GeTeF6 in R-3, rhombohedral, at 10 gigapascals by DFT-PBEsol => volume 13.1 Å^3/atom
double perovskite tricalcium tungstate by DFT-r2SCAN => volume 13.0 Å^3/atom; vs experimental value: volume = 12.91 Å³/atom (diffraction)
Zn4RhIrSr2 in Amm2, orthorhombic by PET-MAD-S 1.6 (machine-learned potential) => volume 21.1 Å^3/atom
Pt4VSi5 in P3m1, trigonal, +0.8% (0001) biaxial strain by DFT-HSE06 => volume 16.1 Å^3/atom
TiPt3TeSe7 in Cm, monoclinic, -0.8% (001) biaxial strain by rev-vdW-DF2 => volume 21.9 Å^3/atom
Pb6SSeTe4 in Cm, monoclinic, -1% (100) biaxial strain by DFT-HSE06 => volume 32.0 Å^3/atom
Mg2Ni2Si3 in C2/m by MACE-MPA-0 (machine-learned potential) => volume 14.2 Å^3/atom
PbZnCe in P6_3/mmc, hexagonal by SevenNet-l3i5 (machine-learned potential) => volume 25.4 Å^3/atom